Calculated properties

We ran r2SCAN+rVV10 on calcium lanthanum selenide (CaLa3Se4) (Pm-3m, no. 221) and found that its theoretical band gap is 0.00 eV. When shandite-type Pd3Pb2Se2 is calculated with DFT-HSE06, the theoretical band gap is 0.00 eV. When GeO2 (I-42d, no. 122) is calculated with DFT-r2SCAN, the theoretical band gap is 4.56 eV. Experimentally, GeO2 (rutile, P42/mnm) has a band gap of 4.68 eV (10 K, optical absorption). We ran DFT-HSE06 on PtAgAu intermetallic (C2/m, no. 12) and found that its theoretical band gap is 0.00 eV.